Computed values

At the GLLB-SC level, tetragonal NaNbWO$_{6}$ (sodium niobium tungsten oxide) (P$\bar{4}$2$_{1}$m) (+0.5% isotropic strain within the (001) plane) (remark: doubtful) shows a CBM effective mass of 2.40 m_0.
At the LDA level, monoclinic intermetallic Zr$_{2}$Au$_{4}$Cd$_{3}$ (C2/m) shows a calculated bandgap energy of 0.00 eV.
According to WC, hexagonal FeGaO$_{3}$ (iron gallium oxide) (P6$_{3}$/mmc) (remark: doubtful: it includes the strain energy of another functional's geometry) has an E$_{form}$ of -1.38 eV atom⁻¹.
At the optB88-vdW level, tetragonal ZrPb$_{2}$O$_{2}$Se$_{2}$ (I4/mmm) shows a calculated minimum vertical band gap of 1.638 eV.
According to r²SCAN+rVV10, triclinic C$_{5}$H$_{13}$N$_{3}$O$_{3}$ (P$\bar{1}$) (-1% isotropic strain within the (001) plane) has an elastic strain energy of 0.322 meV/atom and an average in-plane stress (tensile positive) of -0.442 GPa.
According to HSE, tetragonal intermetallic Y$_{2}$Pt$_{2}$In (P4/mbm) has a B$_{0}$ of 103 GPa.
Measurements on MoGe2 (Pnma) find a volume of 15.65 Å³/atom (diffraction). At the r²SCAN level, MoGe2 (P6222) shows an atomic volume of 15.0 Å3/atom.
According to PBEsol+DMFT, tetragonal intermetallic TaRuCoGa (P4/nmm) has a largest screened d-shell local moment in the paramagnetic phase of 0.260 μB, a largest equal-time local magnetic moment of any d shell of 1.462 μB and a quasiparticle mass renormalization of 1.378.
According to PET-MAD-S 1.6 (machine-learned potential), CsKGa2Pb2 (P4mm) (remark: doubtful: it relaxed to a cell whose proportions differ from the given one's by over 8%; without LO-TO splitting) has an ω$_{max}$(Γ) of 162 cm⁻¹.
At the SevenNet-0 (machine-learned potential) level, tetragonal K$_{2}$CaTa$_{2}$O$_{7}$ (potassium calcium tantalum oxide) (I4/mmm) shows a B$_{0}$ of 95 GPa.
At the r²SCAN-L level, hexagonal NpP (neptunium phosphide) (P$\bar{6}$m2) shows an E$_{form}$ of -1.02 eV atom⁻¹.
According to rVV10, trigonal ordered TaSnS$_{3.5}$Se$_{0.5}$ (P3m1) (under 2 GPa) has a calculated bandgap energy of 0.00 eV.